Simulation summary

With WC, we obtain for ScInN2 (space group R-3m) a bulk modulus B of 193 GPa.

With DFT (PBE), we obtain for GaAl2N3 (space group P3m1) (+1% biaxial strain in the (0001) plane, other dimensions held) an electron band mass of 0.26 m_0.

With DFT-LDA, we obtain for SiGe7 (space group P-43m) a computed band gap of 0.35 eV.

Calculations on HfPt2Se6 (space group P-3m1) (+1% uniaxial strain along [1-100]) with vdW-DF yield a DOS within ~0.2 eV of EF of 0.115 states/eV per atom.

With DFT (PBEsol), we obtain for a free-standing 2D crystal of Ti2Se3S a computed band gap of 0.00 eV.

Calculations on NaMoO3 (space group R-3c) (+1% biaxial strain in the (0001) plane, other dimensions held) with DFT (PBEsol) yield a DOS within ~0.2 eV of EF of 0.215 states/eV per atom.

Calculations on antiperovskite MgCo3C (space group Pm-3m) with DFT-LDA yield a formation energy of -0.14 eV per atom.

With PET-MAD-S 1.6 (machine-learned potential), we obtain for W2MoS9 (space group P-3m1) a lowest zone-centre optic mode frequency (negative when imaginary) of -44.82 cm⁻¹.

Calculations on lanthanum lutetium oxide (space group P63/mmc) with MACE-MPA-0 (machine-learned potential) yield a bulk modulus B of 125 GPa.

With GFN1-xTB (tight binding), we obtain for ZrV5CN5 (space group P3m1) (remark: doubtful: it relaxed to a cell whose proportions differ from the given one's by over 8%) a cell volume per atom of 9.1 Å3/atom.

With revPBE+D3(BJ), we obtain for α-aluminium (started as fcc) a DOS within ~0.2 eV of EF of 0.387 states/eV per atom, a Fermi velocity averaged over the Fermi surface of 14.21 10⁵ m/s, a G_VRH of 41.93 GPa, a Hill-averaged Young's modulus of 109.5 GPa, a c11 of 140.8 GPa and a c12 of 70.08 GPa. In experiments on Al (Fm-3m), the shear modulus is 26 GPa (typical value), the Young's modulus is 70.6 GPa (99.5% purity), the C11 is 106.8 GPa (fcc, single crystal) and the C12 is 60.41 GPa (single crystal, 300 K).

Calculations on AuPS4 (space group I-4) with r2SCAN meta-GGA yield a c44 of 21.42 GPa, a Hill-averaged Poisson ratio of 0.287, a longitudinal sound speed in the polycrystalline material of 3.195 km s⁻¹, a polycrystalline transverse sound velocity of 1.746 km s⁻¹ and a Debye temperature from elastic constants of 204.0 K.